First-principles data

With revTPSS, we obtain for beta-trigermanium tetranitride (space group P6<sub>3</sub>/m, #176) a volume of 12.6 Å³/atom. Experimentally, TlS (I4/mcm) has a volume of 25.76 Å³/atom (diffraction). With vdW-DF-cx, we obtain for tetragonal thallium monosulfide (space group I4/mcm, #140) a volume of 25.4 Å³/atom. Measurements on RbAg2SbS4 (P3221) find a volume of 26.49 Å³/atom (diffraction). With BLYP, we obtain for RbAg<sub>2</sub>SbS<sub>4</sub> (space group P3<sub>2</sub>21, #154) (remark: it relaxed far from the starting structure) a volume of 32.0 Å³/atom. In the lab, MnPtGa (P63/mmc) shows a volume of 15.08 Å³/atom (diffraction). Calculations on hexagonal MnPtGa (space group P63/mmc) with HSEsol yield a volume of 15.0 Å³/atom.